First-principles data

AlGa₂P₃ [I-4m2], P = 4.5 GPa / r2SCAN meta-GGA / unit-cell parameter a 3.802 Å / lattice parameter c 16.11 Å / crystal density 3.700 g/cm^3 / ⟨dNN⟩ 2.326 Å / shortest Al–neighbor distance in the first coordination shell 2.328 Å / largest Al–ligand distance in the first coordination shell 2.328 Å
Au₂GaSb [R-3m] / DFT (PBEsol) / heat of formation -0.1 eV atom⁻¹
Pt4AgTi3Cu2 [Pmmm] / revTPSS (remark: doubtful: it includes the strain energy of another functional's geometry) / excess enthalpy over a mechanical mixture of Pmmm Pt₄AgCu₅ and Pmmm Pt₄AgTi₅ -91.93 meV per atom
SSi₂Te₃ [Cm] / DFT-LDA / maximum zone-centre vibrational frequency of the computational cell 505.4 cm-1
CHf₂InZr [P4/mmm] / PET-OMat-S (machine-learned potential) / bulk modulus 137 GPa
AuBrRb₂ [R-3m] / GAM / electron effective mass 0.39 m_e
CuGaSn [F-43m] / HSE06 hybrid DFT / mean density of states in a window of roughly ±0.2 eV centred on EF 0.301 states/eV per atom / average electron speed at the Fermi level 13.50 10⁵ m/s
Li2ZrF6 [P-31m] / r2SCAN meta-GGA / static dielectric constant κ 9
Li2SnGeAs2 [P1] / MACE-MPA-0 (machine-learned potential) / volume 21 Å^3/atom
AgAu5TaNbS8 [P-4m2] / AM05 / volume 25 Å^3/atom
LaNiO2 [P4/mmm], -1.6% biaxial strain in the (001) plane / PET-OMat-S (machine-learned potential) / frequency of the lowest Γ-point optical mode (negative values denote imaginary frequencies) -76.58 cm-1
CsInSe [C2/m] / DFT (PBEsol) (remark: doubtful) / ε∞ (isotropic average) 5.834 / n∞ (orientational average) 2.415
Ga₂LaPd₂Y [P-3m1] / MACE-MPA-0 (machine-learned potential) / G_VRH 23.22 GPa / VRH Young's modulus 62.85 GPa / second-order elastic constant C11 126.5 GPa / second-order elastic constant C12 78.61 GPa / second-order elastic constant C13 49.38 GPa / second-order elastic constant C33 75.57 GPa
CGeSi₂ [I-42d], -2.25% biaxial strain in (001), no Poisson relaxation / GLLB-SC / theoretical energy gap 1.2 eV
galena (PbS), +1% strain applied along the [110] axis / r2SCAN+SOC / volume 26 Å^3/atom; vs observed: unstrained PbS (Fm-3m): volume = 26.15 Å³/atom (diffraction)
YGaN2 [P-4m2] / GLLB-SC / electron effective mass 0.24 m_e
GaSbTa₆ [Pm-3] / r2SCAN meta-GGA / unit-cell parameter a 5.224 Å / crystal density 14.88 g/cm^3 / ⟨dNN⟩ 2.680 Å
fcc Pt, +3% strain applied along the [001] axis / HSE06 hybrid DFT / volume 15 Å^3/atom; vs observed: unstrained Pt (Fm-3m): volume = 15.08 Å³/atom (diffraction)
SiTa [Pnma], +0.5% strain applied along the [001] axis / DFT (PBEsol) (remark: without LO-TO splitting) / highest-frequency Γ mode without LO–TO splitting 443 cm-1
AgAlS2 [P3m1] / DFT (PBEsol) / theoretical energy gap 1.8 eV; vs observed: AgAlS2 (chalcopyrite, I-42d): band gap = 3.13 eV
As₂O₃ [P31c], P = 10 GPa / DFT (PBEsol) (remark: doubtful: two programs disagree under PBEsol) / static dielectric constant κ 22; vs observed: As2O3 (senarmontite type, Fd-3m) at ambient pressure: static permittivity = 3.3
Co₂CsP₂ [I4/mmm], uniaxial ε_[001] = +1.6%, ε⊥ = 0 / r2SCAN meta-GGA / frequency of the lowest Γ-point optical mode (negative values denote imaginary frequencies) 68.77 cm-1
BeCl₃Rb [Cmc2₁] / DFT (PBEsol) / ε∞ (isotropic average) 2.557 / n∞ (orientational average) 1.599
CdZn5S4Se2 [P3m1], +6.75% shear strain between [0001] and [11-20] / r2SCAN meta-GGA / frequency of the lowest Γ-point optical mode (negative values denote imaginary frequencies) 29.93 cm-1 / ε∞ (isotropic average) 5.798 / n∞ (orientational average) 2.408
Hg₃SSe₂ [Cmc2₁] / PET-OMat-S+D3(BJ) (machine-learned potential) / volume 28 Å^3/atom
MgSi₄Sr₇ [P-43m] / r2SCAN meta-GGA / electron effective mass 0.89 m_e
Cd3Zn3S2Se4 [Cm] / SevenNet-l3i5 (machine-learned potential) / G_VRH 17.35 GPa / VRH Young's modulus 46.91 GPa / Hill-averaged Poisson ratio 0.352 / polycrystalline P-wave velocity 3.917 km/s / aggregate shear-wave velocity VS 1.872 km/s / Debye characteristic temperature from elastic data 212.9 K
cubic BaO₃Ti / N12 / maximum zone-centre vibrational frequency of the computational cell 743.5 cm-1
CaCdH₆Ru [Cm] / rev-vdW-DF2 / heat of formation -0.3 eV atom⁻¹
Bi₂S₂Se [Immm] / TASK / electron effective mass 0.21 m_e
K2AlInO4 [P2/m] / DFT-LDA / heat of formation -2.2 eV atom⁻¹
AlGa₂N₃ [I-4m2], +0.8% strain applied along the [110] axis / LC-ωPBE / theoretical minimum direct band gap 9.251 eV; vs observed: AlGa2N3 (alloy, P63mc): band gap = 4.09 eV (film, photoluminescence peak)